DFT results

scheelite-type HfSiO4 [I41/a] by r2SCAN => low-frequency dielectric constant 14.0; vs experimental value: HfSiO4 (I41/amd): static permittivity = 9.71 (powder, LCR meter at 1 MHz)
LuTaO4 [P21] by r2SCAN => low-frequency dielectric constant 22.0; vs experimental value: LuTaO4 (M'-type fergusonite, P2/a, P2/c): static permittivity = 16.2 (ceramic, 300 K, infrared reflectivity fit)
defect chalcopyrite zinc indium selenide by r²SCAN+rVV10 => low-frequency dielectric constant 10.2
Te₇O₁₂F₄ [P1] by r²SCAN+rVV10 => low-frequency dielectric constant 11.1
matlockite-type bismuth oxychloride by r²SCAN+rVV10 => low-frequency dielectric constant 41.1
Sc(CN2)F [Pmmm] by r2SCAN => low-frequency dielectric constant 11.5
CsH₂F₃ [C2] by r2SCAN => low-frequency dielectric constant 5.0
LaICl₂ [P2₁/m] by r²SCAN+rVV10 => low-frequency dielectric constant 9.5
Re2O5(SO4)2 [Pbcm] by r²SCAN+rVV10 => low-frequency dielectric constant 11.3
Zr₂Li₃NaN₄ [P-3m1] by r2SCAN => low-frequency dielectric constant 42.2
HfCuTlS₃ [Cmcm] by r2SCAN => low-frequency dielectric constant 35.5
Y₂OS₂ [P2₁/c] by r2SCAN => low-frequency dielectric constant 16.6